Rh3Pt intermetallic (space group No. 194), (0001) slab, t_film = 8.8 Å by rev-vdW-DF2 (remark: doubtful: it includes the strain energy of another functional's geometry) -> surface energy 2.19 J m⁻²
M'-type yttrium tantalate, substitutional antimony impurity at the tantalum site (Sb_Ta), 1 of 4 replaced by GGA-PBEsol -> calculated largest energy gap near the Fermi level 3.910 eV, calculated ε(lowest unoccupied) − ε(highest occupied) 3.910 eV; vs observed: YTaO4 (P2/c): optical gap = 5.1 eV (at an unstated temperature, from absorption and luminescence, on a powder)
CdZn4SeS3Te (space group No. 5) by HSE (remark: doubtful: it includes the strain energy of another functional's geometry) -> enthalpy of mixing ΔH_mix from the Imm2 end members CdZn4Se4Te and CdZn4S4Te 4.760 meV atom⁻¹
zirconium copper phosphide (Zr2Cu2P3) (space group No. 2), substitutional arsenic impurity at the phosphorus site (As_P) (next to 4 Cu and 3 Zr), 1 of 12 replaced by HSE -> average DOS within approximately ±0.4 eV of the Fermi level 0.284 states/eV per atom
Ti6Ni7Al16 (space group Fm-3m), Co substituting for Ni (site 1 of 2), 1 in 7 by HISS -> average DOS within approximately ±0.4 eV of the Fermi level 0.235 states/eV per atom
Fe6Si (space group R-3m), Ru substituting for Fe (next to 8 Fe), 1 in 24 by r²SCAN -> substitution energy E_sub 0.37 eV
FeNi6 (space group R-3), (11-20) surface, 9.8 Å film by r²SCAN -> mean NN distance 2.407 Å, slab thickness d between the centres of the outermost atoms 9.092 Å, shortest interatomic distance d_min 2.353 Å
yttrium manganese nickel germanide (YMnNiGe2) (space group No. 119), (100) slab, t_film = 4.0 Å by GGA-PBEsol -> total magnetic moment per atom 0.63 μ_B/atom